PBEsol run on Sn4GaAg3Sr2 [No. 115] (remark: doubtful) finished: D(E) averaged from about 0.2 eV below to about 0.2 eV above E_F = 0.393 states/eV per atom
LAK run on In3Rh4Sc [No. 47], ε_[010] = +3%, uniaxial finished: D(E) averaged from about 0.2 eV below to about 0.2 eV above E_F = 0.315 states/eV per atom
LDA run on Li4Au [No. 87] finished: D(E) averaged from about 0.2 eV below to about 0.2 eV above E_F = 0.370 states/eV per atom, Hill-averaged shear modulus G_H = 16.81 GPa, E_Hill = 44.22 GPa, elastic modulus C11 = 57.82 GPa, elastic modulus C12 = 28.66 GPa, elastic modulus C13 = 31.80 GPa
WC run on PdYGeSi [No. 63], ε_biax = +1% in the (010) plane finished: D(E) averaged from about 0.2 eV below to about 0.2 eV above E_F = 0.322 states/eV per atom
r2SCAN run on B2 CoTi finished: D(E) averaged from about 0.2 eV below to about 0.2 eV above E_F = 0.605 states/eV per atom, Fermi velocity averaged over the Fermi surface = 4.168 10⁵ m/s, spin polarization around the Fermi energy = 64.72 %, Hill-averaged shear modulus G_H = 87.45 GPa, E_Hill = 222.0 GPa, elastic modulus C11 = 272.6 GPa [experiment: shear modulus 54 GPa, Young's modulus 143 GPa, C11 203 GPa (rectangular parallelepiped resonance)]
N12 run on CoCu3Sn4 [P4/mmm] finished: D(E) averaged from about 0.2 eV below to about 0.2 eV above E_F = 0.562 states/eV per atom
HSE06 run on theta-CuAl2, ε_biax = -1.2% in the (100) plane finished: D(E) averaged from about 0.2 eV below to about 0.2 eV above E_F = 0.280 states/eV per atom, strain energy = 3.061 meV per atom, average in-plane normal stress (+ tensile, − compressive) = -2.975 GPa
r2SCAN run on Al4Ni [No. 87], ε_biax = +1.2% in the (001) plane finished: D(E) averaged from about 0.2 eV below to about 0.2 eV above E_F = 0.407 states/eV per atom, strain energy = 2.446 meV per atom, average in-plane normal stress (+ tensile, − compressive) = 2.099 GPa
LDA run on MnCoPt2Ni2 [P2/m] finished: D(E) averaged from about 0.2 eV below to about 0.2 eV above E_F = 1.414 states/eV per atom, spin polarization around the Fermi energy = 6.41 %, largest atomic spin magnetic moment = 2.933 Bohr magnetons
r2SCAN run on Cr4N3 [No. 139] finished: D(E) averaged from about 0.2 eV below to about 0.2 eV above E_F = 0.612 states/eV per atom, spin polarization around the Fermi energy = 39.53 %, largest atomic spin magnetic moment = 3.003 Bohr magnetons
r²SCAN-L run on TaRhCoCu [F-43m] finished: D(E) averaged from about 0.2 eV below to about 0.2 eV above E_F = 0.315 states/eV per atom, Fermi velocity averaged over the Fermi surface = 3.944 10⁵ m/s
r2SCAN run on Si5CSn4 [No. 160], at 6 GPa finished: D(E) averaged from about 0.2 eV below to about 0.2 eV above E_F = 0.063 states/eV per atom
HSE06 run on Au4AgBa2Sb3 [No. 115], +2.25% strain along [110], no Poisson relaxation finished: D(E) averaged from about 0.2 eV below to about 0.2 eV above E_F = 0.232 states/eV per atom
AM05 run on AlMnB [No. 12], ε_biax = +1.2% in the (001) plane finished: D(E) averaged from about 0.2 eV below to about 0.2 eV above E_F = 0.265 states/eV per atom
mBEEF run on Ti2Cu3 [Cmcm], +4.5% shear strain between [001] and [100] finished: D(E) averaged from about 0.2 eV below to about 0.2 eV above E_F = 0.559 states/eV per atom, spin polarization around the Fermi energy = 18.74 %, largest atomic spin magnetic moment = 0.601 Bohr magnetons
rev-vdW-DF2 run on MoCu2Cl6 [No. 148], (0001) biaxial strain, ε_∥ = +1.5%, ε_⊥ = 0 finished: D(E) averaged from about 0.2 eV below to about 0.2 eV above E_F = 0.502 states/eV per atom, spin polarization around the Fermi energy = 99.99 %, largest atomic spin magnetic moment = 1.755 Bohr magnetons, strain energy = 1.329 meV per atom, average in-plane normal stress (+ tensile, − compressive) = 0.907 GPa